Task: estimate the GFN1-xTB (tight binding) result for a sheet of NbMoS4 (+3% uniaxial strain in its plane, at right angles to a shortest lattice vector, other dimensions held).
Answer: electronic density of states near the Fermi level (within about 0.2 eV) 0.902 states/eV per atom, energy difference ΔE with respect to the unstrained lattice 6.354 meV per atom and uniaxial stress as force per unit width (positive for tension) 1.953 N/m

Task: estimate the PBE result for Al4RuNiIr2 (Cmmm).
Answer: electronic density of states near the Fermi level (within about 0.2 eV) 0.304 states/eV per atom

Task: estimate the PBEsol result for Bi2SbTe3 (P-3m1) (biaxial ε_∥ = -1.6%, (0001) plane).
Answer: electronic density of states near the Fermi level (within about 0.2 eV) 0.601 states/eV per atom, energy difference ΔE with respect to the unstrained lattice 2.817 meV per atom and average in-plane stress (σ_xx + σ_yy)/2 (tensile > 0) -0.799 GPa

Q: What does PBEsol give for delta-WN (P-6m2) (+1.6% uniaxial strain along [1-100])?
A: The electronic density of states near the Fermi level (within about 0.2 eV) is 0.518 states/eV per atom and the mean Fermi speed is 6.966 10⁵ m/s.

Q: What does PBEsol give for Nb2W3 (C2/m) (lattice fixed to that of W3Mo2)?
A: The electronic density of states near the Fermi level (within about 0.2 eV) is 0.458 states/eV per atom.

Q: What does PBEsol give for ZnSnPF (P4/mmm)?
A: The electronic density of states near the Fermi level (within about 0.2 eV) is 0.358 states/eV per atom, the polycrystalline shear modulus in the Voigt-Reuss-Hill approximation is 26.24 GPa, the Hill Young's modulus E_H is 69.96 GPa, the elastic stiffness constant C11 is 82.61 GPa, the elastic stiffness constant C12 is 56.43 GPa and the elastic stiffness constant C13 is 40.49 GPa.

Q: What does rev-vdW-DF2 give for HfSnCu2O4 (Cm)?
A: The electronic density of states near the Fermi level (within about 0.2 eV) is 0.192 states/eV per atom.

Task: estimate the LDA (VWN) result for VWS4 (P-6m2).
Answer: electronic density of states near the Fermi level (within about 0.2 eV) 0.504 states/eV per atom and max. atomic spin moment m_s 0.000 μB

Q: What does PBE give for ZrTa2HfSi4 (Pmm2) (biaxial ε_∥ = +2%, (001) plane)?
A: The electronic density of states near the Fermi level (within about 0.2 eV) is 0.437 states/eV per atom and the average in-plane stress (σ_xx + σ_yy)/2 (tensile > 0) is 4.174 GPa.

Experiment gives Ni0.5Pt0.5 (alloy, Fm-3m) an ordered moment of 0.28 μB (for Ni, magnetic diffuse neutron scattering).
Q: What does PBE give for NiPt (P-3m1)?
A: The electronic density of states near the Fermi level (within about 0.2 eV) is 1.858 states/eV per atom, the mean Fermi speed is 2.379 10⁵ m/s, the electron spin polarization in an energy window around E_F is -72.47 % and the max. atomic spin moment m_s is 0.837 μB.

Task: estimate the PW91 result for Mo2WNb2 (C2/m) (-1.2% uniaxial deformation along [010]).
Answer: electronic density of states near the Fermi level (within about 0.2 eV) 0.540 states/eV per atom

Task: estimate the PBE result for NiPdSi2 (P2_1/m) (biaxial ε_∥ = +0.75%, (001) plane).
Answer: electronic density of states near the Fermi level (within about 0.2 eV) 0.325 states/eV per atom, energy difference ΔE with respect to the unstrained lattice 1.074 meV per atom and average in-plane stress (σ_xx + σ_yy)/2 (tensile > 0) 1.717 GPa